Calculated properties

When P substituting for S (site 6 of 6) in NbSnS3Se (space group P3m1) (1 in 18) is calculated with r2SCAN+D3(BJ)+SOC, the DOS within ~0.4 eV of EF is 0.328 states/eV per atom.
Experiment gives undoped CrSbSe3 (Pnma) a band gap of 0.7 eV (polycrystal, resistivity against temperature). When Zn substituting for Cr in CrSbSe3 (space group Pnma) (1 in 8) is calculated with DFT (PBEsol), the calculated largest spacing between adjacent energy levels near the Fermi level is 0.469 eV and the calculated HOMO-LUMO energy gap ΔEHL is 0.000 eV.
We ran r2SCAN meta-GGA on neutral antisite I on the C sublattice (I_{C}) in Ba2CN2I2 (space group C2/m, no. 12) (28 atoms/cell) and found that its net spin magnetic moment per cell is 1 μ_B and its largest atomic spin magnetic moment is 0.314 μ_B.
We ran SevenNet-l3i5+D3(BJ) (machine-learned potential) on a neutral S-on-Sn antisite (next to 3 S and 3 Se) in SnGeSSe3 (space group P3m1) (36-atom cell, from the pure elements) and found that its energy of formation is 2.50 eV.
When a (110)-oriented AuPd4Nb5 surface (space group P4/mmm, no. 123) (7.9 Å thick) is calculated with r2SCAN meta-GGA, the DOS within ~0.2 eV of EF is 0.941 states/eV per atom.
We ran rVV10 on a substitutional Pb impurity at the Sn site (Pb_{Sn}) in CuSbSnS4 (space group Imma, no. 74) (1/4 substitution) (remark: doubtful: it includes the strain energy of another functional's geometry) and found that its substitution energy E_sub is 0.49 eV.
When I substituting for Se in Nb3MnSe6 (space group P6322) (1 in 24) is calculated with r2SCAN meta-GGA, the substitution energy E_sub is 0.86 eV.
We ran HSE06 hybrid DFT on a (010)-oriented Ga2PtCa surface (space group Cmcm, no. 63) (15.1 Å thick) and found that its DOS within ~0.2 eV of EF is 0.454 states/eV per atom.
We ran PBEsol+DMFT on a substitutional In impurity at the Pd site (In_{Pd}) in Ni6PdPt (space group P4/mmm, no. 123) (1/4 substitution) and found that its highest long-lived on-site d-electron moment in the paramagnetic (PM) phase is 0.392 μ_B and its largest instantaneous d-shell magnetic moment is 1.053 μ_B.
We ran r2SCAN meta-GGA on a (110)-oriented Zn2MgTe3 surface (space group Cmc21, no. 36) (12.8 Å thick) and found that its calculated min. direct gap is 2.569 eV.
We ran r2SCAN meta-GGA on a neutral Li interstitial in FrKCl2 (space group R-3m) (28-atom cell) (remark: doubtful: the moment doesn't fit the electron count, so bands are partly filled on this k-mesh) and found that its net spin magnetic moment per cell is 0.750 μ_B and its largest atomic spin magnetic moment is 0.074 μ_B.
We ran HSE06 hybrid DFT on a film with its surfaces parallel to the (110) planes of AgY2Mg (~10 Å thick, outermost Ag replaced by Cu) and found that its calculated energy gap is 0.00 eV.
When a substitutional Be impurity at the Ni site (Be_{Ni}) (site 1 of 2) in alpha-nickel molybdate (1/4 substitution) is calculated with OFR2 (remark: doubtful: it includes the strain energy of another functional's geometry), the substitution energy E_sub is -2.72 eV.
We ran HSE06 hybrid DFT on a sheet of PbGe2Br6 (space group C2/m) (3 layers) and found that its calculated min. direct gap is 3.173 eV.
We ran DFT (PBEsol) on neutral antisite Mn on the Fe sublattice (Mn_{Fe}) in Fe3Mn3Ge2 (space group P-6m2, no. 187) (24-atom supercell, referenced to the pure elements) and found that its energy of formation is -0.02 eV.
We ran HSE12 on a (100)-oriented surface of CsGaBr4 (cesium tetrabromogallate) (space group Pnma, no. 62) (12.2 Å thick) and found that its ionization potential (IP) is 7.78 eV.
We ran r2SCAN meta-GGA on ordered BaSrHf0.5Ti0.5S4 (space group Amm2, no. 38) (remark: doubtful) and found that its hole effective mass (harmonic mean over directions) is 0.903 m_e.
We ran r2SCAN meta-GGA on a (11-20)-oriented GaZnTi surface (space group P-6m2, no. 187) (16.7 Å thick) and found that its mean nearest-neighbour distance is 2.561 Å, its film thickness t from the outermost nuclear positions is 15.16 Å and its shortest nearest-neighbor distance is 2.399 Å.
We ran HSE06 hybrid DFT on Ru6WTi2Ta3 (space group Imm2, no. 44) and found that its DOS within ~0.4 eV of EF is 0.385 states/eV per atom and its mixing enthalpy with respect to Immm Ta5WRu6 and Immm Ti5WRu6 is 34.47 meV per atom.
We ran PBEsol+U on AlZn3ScO6 (space group R3m, no. 160) and found that its calculated largest spacing between adjacent energy levels near the Fermi level is 2.795 eV and its calculated HOMO-LUMO energy gap ΔEHL is 2.795 eV.
We ran HSE06 hybrid DFT on a (010)-oriented VAgCs2S4 surface (space group Fddd, no. 70) (10.5 Å thick) and found that its γ_surf is 0.21 J m⁻².
When a neutral vacant Al site (Va_{Al}) (site 4 of 7) in Al7P2As3Sb2 (space group R3m, no. 160) (56-atom supercell, referenced to the pure elements) is calculated with SevenNet-0 (machine-learned potential), the energy of formation is 2.57 eV.
When a neutral vacant I site (Va_{I}) (site 2 of 3) in CuI3 (space group P-1, no. 2) (32 atoms/cell) is calculated with r2SCAN+D3(BJ)-ATM, the DOS within ~0.4 eV of EF is 0.570 states/eV per atom.
When Sc2Se (space group I4/mmm, no. 139) is calculated with HSE06 hybrid DFT, the mean atomic volume is 19.3 Å³/atom.